Calculated properties

Formula, Space group, System, measured, Functional, Calculated widest gap near the Fermi level [eV], Calculated gap between filled and empty levels [eV]
As1 Cu3 S4, Pmn21, "substitutional Ir on the As site, 1 in 4", undoped As1 Cu3 S4 (Pmn21): band gap 1.36 eV, GW (G0W0@r2SCAN), 0.541, 0.541
Mg2 O4 Si1, I-42d, "neutral O vacancy, 56-atom cell", "undoped Mg2 O4 Si1 (forsterite, olivine, Pnma): band gap 8.8 eV (approximate)", DFT-LDA, 3.001, 3.001